BaSrMg₂Si₂ (P4mm) was studied in GGA-PBEsol, where its DOS near EF (about ±0.4 eV) equals 0.162 states/eV per atom. CaSrBiAsO₆ (R3) was studied in PET-MAD-S 1.6 (machine-learned potential), where its G_VRH equals 55.38 GPa, its Hill Young's modulus EH equals 146.1 GPa, its elastic constant C11 equals 240.4 GPa, its elastic constant C12 equals 109.3 GPa, its elastic constant C13 equals 80.53 GPa and its elastic constant C33 equals 202.7 GPa. Experiment gives AgGaS2 (I-42d) a band gap of 2.64 eV (300 K, direct, absorption). Within HSE, chalcopyrite silver gallium disulfide (I4̄2d) is found to have a calculated smallest direct gap of 2.229 eV. Sb2Se2BrCl (Cm) was studied in HSE06+D3(BJ) (remark: doubtful: it includes the strain energy of another functional's geometry), where its mixing energy relative to SbSeCl and SbSeBr in the P63mc structure equals 1.832 meV per atom. Within GGA-PBEsol, MgHfSb (P4/nmm) is found to have an enthalpy of formation of -0.47 eV atom⁻¹. Ir₂CuZn₃ (Cmmm) was studied in LDA, where its V/N equals 12.7 Å^3/atom. Within PET-OMat-S (machine-learned potential), W3B2 (P4/mbm) (remark: without LO-TO splitting) is found to have a highest optical phonon frequency at Γ of 586 cm^-1. SrPb₂Bi (P4/mmm) (ε_biax = +0.8% in the (110) plane) was studied in HSE, where its calculated Eg equals 0.00 eV. tribarium silicate (Ba₃SiO₅) (I4/mcm) was studied in r²SCAN+D3(BJ), where its enthalpy of formation equals -3.22 eV atom⁻¹. InAlS₂ (C2/m) was studied in PET-OMAD-S (machine-learned potential), where its V/N equals 24.7 Å^3/atom. Within r²SCAN+D4, MgZnSSe (P-4m2) (+2% biaxial strain in the (001) plane) is found to have a V/N of 22.8 Å^3/atom. Within MACE-MPA-0 (machine-learned potential), Ag2CuAl (Pmmm) is found to have an enthalpy of formation of -0.01 eV atom⁻¹. Within MS-B86bl, W₆RhNi (Pm3̄) is found to have an enthalpy of formation of 0.11 eV atom⁻¹. Within HSE, W₂RhAl (I4/mmm) (lattice fixed to that of W₂RhCo) is found to have a calculated Eg of 0.00 eV. Experimentally, unstrained BaO2 (I4/mmm) has a volume of 16.52 Å³/atom (diffraction). Within MACE-MPA-0 (machine-learned potential), CaC2-type barium dioxide (uniaxial strain ∥ [001]: -0.75%) is found to have a V/N of 17.3 Å^3/atom. hafnium molybdate (HfMo₂O₈) (P3̄m1) (ε_biax = -1.2% in the (0001) plane) was studied in HSE06+D3 (remark: doubtful: two programs disagree under rVV10), where its c equals 6.256 Å and its strain perpendicular to the (0001) plane equals 2.382 %. Experimentally, Sr2SiO4 (orthorhombic, Pnma) has a density of 4.5 g/cm³ (298 K). distrontium silicate (Sr₂SiO₄) (I4/mmm) was studied in r²SCAN, where its cell parameter a equals 3.705 Å, its c equals 12.24 Å, its density equals 5.285 g/cm³ and its mean nearest-neighbor separation equals 2.028 Å. La₂HfZn₃In₆ (C2/m) was studied in GGA-PBEsol, where its V/N equals 22.5 Å^3/atom. Within SevenNet-0 (machine-learned potential), Na₃AuO (Pm3̄m) is found to have an enthalpy of formation of -0.86 eV atom⁻¹. BaPt2Au4 (I4/mmm) was studied in vdW-DF-cx, where its V/N equals 19.3 Å^3/atom. Within GGA-PBEsol, Sr₂HfPtO₆ (C2/m) (remark: doubtful: two programs disagree under PBEsol) is found to have a frequency of the lowest Γ-point optical mode (negative values denote imaginary frequencies) of 63.36 cm^-1. La₄CuIn₃ (Pmm2) (uniaxial strain ∥ [010]: +1%) was studied in r²SCAN, where its cell parameter a equals 4.581 Å, its lattice parameter b equals 4.844 Å, its c equals 11.23 Å, its density equals 6.422 g/cm³, its mean nearest-neighbor separation equals 2.987 Å and its minimum first-shell coordination distance d_min of La equals 3.010 Å. Within N12, GaNbF₆ (Fm3̄m) (remark: doubtful) is found to have a me* of 8.70 m_0. Within HSE, Au₂CdHfSe₂Te₂ (Fmm2) is found to have an enthalpy of formation of -0.48 eV atom⁻¹.